Computed values

| crystal | space group | system | method | remark | result | expt. |
|---|---|---|---|---|---|---|
| Mg4SiGeO8 | P3m1 | - | r2SCAN-L | - | me* 0.45 m₀ | - |
| MgCN2 | R-3m | - | revTPSS | - | calculated band gap 4.00 eV | - |
| CuZnHgBS4 | I-4 | - | DFT-PBEsol | doubtful: the cell and its end members may not have kept one structure | E_mix (ref. CuHg2BS4 and CuZn2BS4, both I-4) -11.59 meV per atom | - |
| GeSiCSn | Cc | - | DFT-PBEsol | - | atomic volume 17.7 Å³ per atom | - |
| LiCo2GaSe4 | I-42m | - | DFT-HSE06 | - | heat of formation -0.92 eV atom⁻¹ | - |
| Mg2BeSe3 | Cc | - | DFT-HSE06 | - | calculated direct band gap 3.800 eV | - |
| BiPSe3 | R3m | at 3 GPa | r2SCAN+D3(BJ) | - | atomic volume 23.1 Å³ per atom | - |
| Ta2WN3 | Cm | - | DFT-r2SCAN | - | average distance from the W site to its 6 nearest neighbors 2.214 Å | - |
| Bi2O2S | P-3m1 | - | DFT-HSE06 | - | calculated band gap 2.39 eV | - |
| InNbO4 | F-43m | - | DFT-PBEsol | - | heat of formation -2.13 eV atom⁻¹ | - |
| Ga2BN2P | Imm2 | uniaxial [001] strain of +1% | DFT-PBEsol | - | strain energy per atom 0.818 meV per atom; uniaxial stress σ (positive in tension) 2.364 GPa | - |
| Y2CoZnC | P4/mmm | - | DFT-r2SCAN | - | calculated band gap 0.00 eV | - |
| KH | R3m | - | TPSS | - | atomic volume 22.9 Å³ per atom | KH (Fm-3m): volume = 23.15 Å³/atom (diffraction) |
| V2SiO5 | I4_1/amd | uniaxial [001] strain of -4.5% | DFT-r2SCAN | - | net magnetization 0.50 μ_B/atom | - |
| Ba2CdGa2O6 | C2/m | - | DFT-r2SCAN | - | ρ_calc 5.825 g/cm3; mean NN distance 1.986 Å; length of lattice vector a 10.27 Å; cell parameter along the b axis 5.964 Å; unit-cell edge length c 6.452 Å; β (conventional cell) 116.1 ° | - |
| B3PAsSb | P3m1 | uniaxial [0001] strain of -0.8% | MACE-MPA-0 (machine-learned potential) | - | atomic volume 14.6 Å³ per atom | - |